Simulation summary

According to HSE06+D3(BJ), a two-dimensional structure of monoclinic Mg2VBr6 (C2/m, no. 12) (2 layers) has a magnetic moment per atom of 0.33 μB/atom.
At the vdW-DF3-opt2 level, a neutral Zn-on-Sc antisite in Sr2ScPt4Zn3 (P-4m2) (40-atom cell) shows a density of electronic states g(E) within roughly 0.4 eV on either side of the Fermi level of 0.395 states/eV per atom.
At the r²SCAN level, orthorhombic Sc4SnGeO4 (Cmmm, no. 65) shows an atomic volume of 16.6 Å³/atom.
At the GGA-PBEsol level, the orthorhombic In2STe2(1 0 0) surface (Imm2, no. 44) (4.4 Å film) shows a calculated lowest direct bandgap of 1.261 eV.
According to r2SCAN+SOC, Cd substituting for Mo in MoAl5 (R-3c) (1 in 8) has a density of electronic states g(E) within roughly 0.4 eV on either side of the Fermi level of 0.306 states/eV per atom.
According to DD-RSH-CAM, rhombohedral NaTaO3 (R3c, no. 161) has a calculated energy gap of 5.40 eV. In experiments on NaTaO3 (perovskite, Pnma), the band gap is 4.0 eV (powder, diffuse reflectance).
According to r²SCAN, neutral V_Zr (site 2 of 3) in trigonal ZrTaC2 (P3m1, no. 156) (36-atom cell) has a density of electronic states g(E) within roughly 0.4 eV on either side of the Fermi level of 0.262 states/eV per atom.
At the r²SCAN level, Hf_Ti (site 3 of 3) in orthorhombic Ti5B6 (Cmmm, no. 65) (1 in 20) shows a length of lattice vector a of 3.045 Å, a lattice parameter b of 22.31 Å, a length of lattice vector c of 3.277 Å, an average distance from the dopant site to its 7 nearest neighbors of 2.430 Å and a relative variation of the volume per atom of 1.139 %.